Calculated properties

We ran DFT-PBEsol on CuInSn2O6 [Pmm2] (-2.4% uniaxial strain along [001]) and found that its lattice parameter along the a axis is 3.446 Å, its length of lattice vector b is 7.939 Å, its lattice parameter c is 4.981 Å, its density is 6.235 g/cm3, its average nearest-neighbour interatomic distance is 2.000 Å and its shortest Sn–neighbor distance in the first coordination shell is 1.951 Å.
We ran LAK on InGaN2 [No. 122] (remark: doubtful: it includes the strain energy of another functional's geometry) and found that its total energy with respect to the P-6m2 structure is -302.2 meV atom⁻¹.
When CsBaBr3 [No. 62] is calculated with DFT (LDA) (remark: doubtful: it includes the strain energy of another functional's geometry), the ΔH_f is -2.26 eV per atom.
We ran MACE-MPA-0 (machine-learned potential) on Bi2RuAlO6 [No. 148] and found that its compression modulus is 113 GPa.
When Ga2AlAs3 [No. 44] ((001) biaxial strain, ε_∥ = +4.5%, ε_⊥ = 0) is calculated with GFN1-xTB (tight binding) (remark: without LO-TO splitting), the highest phonon wavenumber at q = 0 (without LO–TO splitting) is 277 cm-1.
When a sheet of PtTe2 (+2.25% uniaxial strain along a shortest lattice vector, other dimensions held) is calculated with PBE+SOC, the direction-averaged hole mass m_h (harmonic mean) is 0.388 m_e.
When MgY (Pm-3m) is measured, the volume is 27.37 Å³/atom (diffraction). We ran MEAM (force field) on B2 MgY [No. 221] (CsCl-type before relaxation) and found that its mean atomic volume is 26.6 Å3/atom.
When WMo3Se8 [No. 44] ((010) biaxial strain, ε_∥ = +1.6%, ε_⊥ = 0) is calculated with GFN1-xTB (tight binding) (remark: doubtful), the direction-averaged hole mass m_h (harmonic mean) is 1.692 m_e.
We ran DFT-PBE on ZrW2TiSi4 [No. 25] (biaxial ε_∥ = -0.5%, (100) plane) and found that its calculated band gap is 0.00 eV.
In experiments on AlBO3 (R-3c), a = 4.464, c = 13.745 Å (diffraction). We ran DFT-PBEsol on calcite-type AlBO3 and found that its lattice parameter along the a axis is 4.478 Å, its lattice parameter c is 13.72 Å, its density is 3.587 g/cm3 and its average nearest-neighbour interatomic distance is 1.492 Å.
We ran DFT-PBE on a freestanding sheet of HfTaSe4 (+1% in-plane biaxial strain) and found that its near-Fermi-level density of states (DOS, window half-width ≈ 0.2 eV) is 0.378 states/eV per atom, its strain-induced change in total energy is 1.748 meV atom⁻¹ and its mean in-plane stress (σ_xx + σ_yy)/2 (negative in compression) is 0.871 N/m.
We ran SevenNet-0 (machine-learned potential) on In3Ga2P2As3 [No. 160] and found that its mean atomic volume is 25.9 Å3/atom.
When Ta3WC2N2 [Cm] is calculated with DFT-PBE, the shortest C–neighbor distance in the first coordination shell is 2.200 Å and the distance from carbon to the furthest atom in its first coordination sphere is 2.266 Å.
We ran DFT-r2SCAN on Ti3C2F [No. 115] and found that its near-Fermi-level density of states (DOS, window half-width ≈ 0.2 eV) is 0.756 states/eV per atom.
We ran DFT-PBEsol on MgLa6Zn [No. 123] and found that its mean atomic volume is 30.1 Å3/atom.
When SrFe4Sb12 [Im-3] is calculated with DFT-PBE, the largest local magnetic moment (spin contribution) is 0.600 μ_B.
When Si4GeC3 [No. 215] (biaxial ε_∥ = -3%, (110) plane) is calculated with SevenNet-0 (machine-learned potential), the strain-induced change in total energy is 17.07 meV atom⁻¹ and the half-trace of the in-plane stress tensor (compression negative) is -7.245 GPa.
We ran DFT-PBEsol on HfZr3O8 [No. 25] (biaxial ε_∥ = -1%, (100) plane) (remark: doubtful) and found that its direction-averaged hole mass m_h (harmonic mean) is 1.587 m_e.
We ran DFT-PBE on Ru3IrO8 [Cmmm] and found that its ΔH_f is -1.00 eV per atom.
We ran DFT-PBE on a freestanding sheet of HfZrS4 (+6% in-plane biaxial strain) and found that its E_vac − E_VBM is 6.62 eV.
When Zr3Si3N8 [No. 146] is calculated with DFT-PBE, the ΔH_f is -1.09 eV per atom.
We ran HSE06@PBE on LaLuAl2O6 [No. 123] and found that its calculated min. direct gap is 5.148 eV.
We ran DFT-PBE on Ge3Si3N8 [No. 146] (biaxial ε_∥ = -3%, (0001) plane) (remark: doubtful) and found that its direction-averaged hole mass m_h (harmonic mean) is 1.284 m_e.
When BiRuLa2O6 [No. 146] (under 10 GPa pressure) is calculated with DFT-PBE, the density is 8.236 g/cm3, the average nearest-neighbour interatomic distance is 2.125 Å, the shortest La–neighbor distance in the first coordination shell is 2.354 Å and the distance from lanthanum to the furthest atom in its first coordination sphere is 2.590 Å.